Calculated properties

formula & symmetry & system & method & V/N [Å^3/atom] & measured \\
\hline
B2 NbRu & - & - & PBEsol & 15.4 & volume 16.14 Å³/atom (diffraction) \\
W2GeSi3 & P2/m & - & PET-OMat-S (machine-learned potential) & 14.1 & - \\
GaSbSe$_{2}$Te & #160 & - & MACE-MPA-0+D3(BJ) (machine-learned potential) & 25.2 & - \\
corundum-type In$_{2}$O$_{3}$ & #167 & - & CHGNet 0.3.0 (machine-learned potential) & 13.3 & volume 12.61 Å³/atom (diffraction) \\
InCuAl$_{2}$O$_{4}$ & #187 & - & PBE & 11.2 & - \\
LaYTa$_{2}$O$_{8}$ & #3 & - & MACE-MPA-0 (machine-learned potential) & 13.4 & - \\
Mn5Co3N2 & Pmm2 & - & PET-OMat-S (machine-learned potential) & 10.7 & - \\
YHf$_{2}$Zr & #187 & P = 1.5 GPa & PBEsol & 23.1 & - \\
19H-SiC & - & - & non-SCC DFTB (tight binding) & 10.5 & volume 10.34 Å³/atom (diffraction) \\
ordered Al$_{0.25}$In$_{0.75}$Sb$_{0.5}$P$_{0.5}$ & #35 & P = 3 GPa & PET-MAD-S 1.6 (machine-learned potential) & 27.2 & - \\
TiMoS$_{4}$ & #187 & [1$\bar{1}$00] axis strained uniaxially by -1.5% & rev-vdW-DF2 & 18.2 & - \\
TaMoN$_{2}$ & #156 & - & PET-OMat-S (machine-learned potential) & 12.6 & - \\
Mo$_{3}$ZrN$_{2}$ & #38 & P = 15 GPa & PBEsol & 12.3 & - \\
Sc$_{2}$In$_{3}$AlN$_{6}$ & #6 & [100] axis strained uniaxially by -2% & r2SCAN & 11.5 & - \\
Si$_{2}$CGe & #160 & - & PBE & 15.5 & - \\
In2GaAlSb4 & Pmm2 & +3% uniaxial strain along [010] & r2SCAN & 32.5 & - \\